Simulation summary

ordered Hf0.5Zr0.5Al2 (space group F-43m, No. 216) / DFT (r2SCAN) / shear modulus μ 106 GPa / modulus of elasticity in tension 247 GPa / Poisson's ratio σ 0.17 / ρ_calc 6.03 g/cm³ / hydrostatic bulk modulus 125 GPa / universal anisotropy index (5G_V/GR + KV/KR − 6) 0.02
Sr4O(SeO3)Se2 (space group Pm, No. 6) / DFT (r2SCAN) / shear modulus μ 22.0 GPa / modulus of elasticity in tension 57.6 GPa / Poisson's ratio σ 0.31 / ρ_calc 4.44 g/cm³ / hydrostatic bulk modulus 50.2 GPa / universal anisotropy index (5G_V/GR + KV/KR − 6) 0.86
MnSn2F6 (space group C2/c, No. 15) / r2SCAN+U / hole effective density of states (Nv) at 300 K 4.8e+19 cm⁻³ / ΔE to next VB (same spin) 0.08 eV / E_VBM − E_VBM(opposite spin) 0.10 eV
CaRuB4 (space group Pbam, No. 55) / DFT (r2SCAN) / occupation n_4d per Ru atom 7.0 / ruthenium 4d band centre (filled states only, Fermi level at zero) -3.17 eV / occupation n_2p per B atom 2.6 / boron 2p band centre (filled states only, Fermi level at zero) -4.08 eV
BaMg3Pd (space group Pm-3m, No. 221) / DFT (r2SCAN) / absorption cross section per unit volume of a small sphere in water from 400 to 700 nm 20 μm²/μm³ / absorption cross section per unit volume of a small sphere in water from 700 to 1350 nm 11 μm²/μm³
antipolar orthorhombic hafnium dioxide / DFT (r2SCAN) / Pugh's ratio B/G 1.94 / longitudinal sound velocity 6.20 km s⁻¹ / transverse wave speed cT 3.42 km s⁻¹ / average sound velocity 3.82 km s⁻¹ / ΘD 510 K / minimum lattice thermal conductivity κ_min 1.5 W/(m K) [observed: HfO2 (P21/c): Debye temperature 484 K (polycrystal, from elastic constants, from sonic-resonance elastic moduli)]
KMnCr2O8 (space group P-1, No. 2) / r2SCAN+U / average spin moment ms per Mn site including the moments it induces 4 μB
Tl2Ca3I8 (space group C2/m, No. 12) / r2SCAN+rVV10 / energy above hull (E_hull) 42 meV atom⁻¹ / E_coh 3.23 eV/atom / ρ_calc 4.50 g/cm³ / ΔEf with SOC -1.426 eV/atom